DFT results

| compound | symmetry | system | theory | remark | result | experiment |
|---|---|---|---|---|---|---|
| ZrMoTe8 (zirconium molybdenum telluride) | P422 | V_Mo^{0}, supercell size: 40 atoms | DFT-PBE | - | average displacement of first-nearest-neighbor atoms away from the defect site -0.070 Å; maximum displacement of a host atom from its unrelaxed position 0.294 Å | - |
| ZB InP | - | Sn_In, site fraction 1/16 | PBEsol+D3(BJ) | doubtful: it includes the strain energy of another functional's geometry | substitution energy 1.10 eV | - |
| InGaP2 | P3m1 | (11-20) surface, 4.0 Å film | HSE06@PBE | - | calculated band gap 2.63 eV | bulk InGaP2 (alloy, F-43m): band gap 1.9 eV (295 K) |
| Sb2Te3 | R-3m | two-dimensional structure, number of layers: 2 | PBE+D3(BJ) | - | average nearest-neighbor distance 3.027 Å; vertical distance between the top and bottom atoms 17.42 Å; average spacing between neighboring layers 10.04 Å | - |
| Ru2CoRh3 intermetallic | P3m1 | - | PET-OMat-S (machine-learned potential) | - | cell volume per atom 13.5 Å^3/atom | - |
| AlN | Fm-3m | (001) surface, 6.1 Å film | DFT-r2SCAN | - | electron affinity χ 1.29 eV | AlN (phase not stated): electron affinity 1.9 eV (clean surface, approximate) |
| Al2PCl | Pmn2_1 | - | PBE+D3(BJ) | - | ΔHf -0.58 eV/atom | - |
| InN | F-43m | (110) surface, 8.9 Å film | DFT-HSE06 | - | electron affinity χ 4.73 eV | InN (P63mc): electron affinity 5.8 eV (approximate value) |